1. Mg1 O2 Zn1 (space group P3m1), (11-20)-oriented surface, thickness t = 9.8 Å: PBEsol ⟨d<sub>NN</sub>⟩ 1.928 Å, film thickness t from the outermost nuclear positions 8.237 Å, min. internuclear distance 1.868 Å
2. O2 Si1 (space group Cc), (010)-oriented surface, thickness t = 4.4 Å: LDA (remark: doubtful: it includes the strain energy of another functional's geometry) surface energy per unit area 0.75 J/m2 [lab value: O2 Si1 (amorphous): mean surface energy = 0.259 J/m² (296 K, surface in air, HF solution calorimetry)]
3. fcc Ru, neutral interstitial N atom, calculated in a cell of 27 atoms: PBEsol electronic density of states near the Fermi level (within about 0.4 eV) 0.956 states/eV per atom
4. B3 AlP, neutral Al-site vacancy, 32-atom cell, P-rich growth conditions: PBE energy of formation 3.89 eV
5. Hf1 O4 Sn1 (space group P2<sub>1</sub>/c), (001)-oriented surface, thickness t = 5.3 Å: PBE0@PBE calculated band-gap energy 5.00 eV
6. As1 Au1 K5 P1 (space group P6<sub>3</sub>mc), neutral Au-site vacancy, calculated in a cell of 32 atoms: LDA average outward movement of the atoms coordinating the defect site -0.210 Å, largest displacement of a host atom 0.211 Å
7. Hf1 O4 Ti1 (space group P2<sub>1</sub>/m), P incorporated on the O sublattice (next to 1 Ti), 1 out of 32: PBEsol net spin magnetization integrated over the cell 1 μB, largest single-site spin moment (m<sub>max</sub>) 0.126 μB
8. Pb3 Se4 Sn1 (space group Pm-3m): MACE-MPA-0 (machine-learned potential) ΔE<sub>f</sub> -0.54 eV/atom
9. matlockite-type BaFCl, Te incorporated on the Cl sublattice, 1 out of 8: r²SCAN net spin magnetization integrated over the cell 1.002 μB, largest single-site spin moment (m<sub>max</sub>) 0.455 μB
10. ReNCl4 (space group I4), neutral O interstitial, 24-atom cell: HSE06 calculated maximum bandgap in the neighbourhood of the Fermi energy 1.550 eV, calculated energy of the lowest unoccupied state relative to the highest occupied state 1.550 eV
11. hcp Re (space group P63/mmc): PBE a 2.774 Å, c 4.481 Å [lab value: a = 2.76, c = 4.46 Å (hexagonal)]
12. Ga1 In1 O6 Sc2 (space group Cm): PBE hole conductivity effective mass (directional harmonic mean) 3.269 m_e
13. Al1 Au1 (space group P2<sub>1</sub>/m), (100)-oriented surface, thickness t = 19.1 Å: PBE electronic density of states near the Fermi level (within about 0.2 eV) 0.273 states/eV per atom
14. CsPbI2Cl (space group P4/mmm): r²SCAN hole conductivity effective mass (directional harmonic mean) 0.171 m_e
15. N5 Nb1 Ti4 (space group C2/m), neutral interstitial B atom, 30-atom simulation cell, with respect to the elemental phases: LDA (remark: doubtful: it includes the strain energy of another functional's geometry) energy of formation 3.52 eV
16. In2AlAs3 (space group I-4m2), neutral As vacancy (next to 2 Al and 2 In), 30-atom cell, from the pure elements: PBE energy of formation 2.96 eV
17. Bi3Fe2NiS8 (space group R3m): PET-OMat-S (machine-learned potential) ΔE<sub>f</sub> -0.19 eV/atom
18. Al1 Ga2 N3 (space group P-3m1), (10-10)-oriented surface, thickness t = 7.7 Å: PET-OMAD-S (machine-learned potential) surface energy per unit area 3.09 J/m2
19. NaTl-type LiGa, neutral Li-site vacancy, 32-atom cell, Li-rich growth conditions: rev-vdW-DF2 (remark: doubtful: it includes the strain energy of another functional's geometry) energy of formation -0.29 eV
20. Br1 Ge2 P1 (space group Pmn2<sub>1</sub>): LDA (remark: without LO-TO splitting) highest-frequency Γ mode without LO–TO splitting 371 cm^-1
21. Si3 Sn2 (space group C2/m), P incorporated on the Sn sublattice (next to 1 Si and 3 Sn), 1 out of 12: PBEsol electronic density of states near the Fermi level (within about 0.4 eV) 0.166 states/eV per atom
22. Al3 C3 In1 (space group P-6m2): r²SCAN ΔE<sub>f</sub> 0.18 eV/atom
23. SbVS4 (space group P-6m2), Pb substituting for Sb, 1 in 4: PBE+D3(BJ) a 3.389 Å, c 11.39 Å, ⟨d⟩ from the doped site to its 6 NNs 2.673 Å, ΔV<sub>atom</sub>/V<sub>atom</sub> -2.047 %
24. orthorhombic PtGe, (010)-oriented surface, thickness t = 9.2 Å: PBEsol surface energy per unit area 1.42 J/m2
25. Se1 Te1 W1 (space group P6<sub>3</sub>mc), ultrathin sheet, 3L: PBE (remark: doubtful) CBM depth below vacuum 5.01 eV
26. open-framework Si (Si24): PBE+D2 volume 21.4 Å³ per atom [lab value: Si (Fd-3m): volume = 20.02 Å³/atom (diffraction)]
27. B2 In1 P3 (space group Imm2), (100)-oriented surface, thickness t = 6.8 Å: LDA (remark: doubtful: it includes the strain energy of another functional's geometry) surface energy per unit area 1.11 J/m2
28. cubic Laves phase NbCr<sub>2</sub>, neutral Nb-site vacancy, 24-atom cell, Cr-rich growth conditions: PBEsol energy of formation 4.22 eV
29. Ge4H, sheet: r²SCAN CBM depth below vacuum 4.15 eV
30. orthorhombic ZnSiN<sub>2</sub>, (100)-oriented surface, thickness t = 10.5 Å: PBE VBM depth below vacuum 5.63 eV
31. Bi1 O3 Ru1 (space group R3c): PBEsol (remark: doubtful: it includes the strain energy of another functional's geometry) ΔE<sub>f</sub> -0.98 eV/atom
32. In4 P1 Sb3 (space group P-43m): LDA (remark: doubtful) Hill shear modulus 19.26 GPa, Young's modulus E in the Hill approximation 51.30 GPa, single-crystal elastic constant C11 69.08 GPa, single-crystal elastic constant C12 41.76 GPa, single-crystal elastic constant C44 24.24 GPa, highest Gamma-point phonon wavenumber of the calculated cell 280.1 cm^-1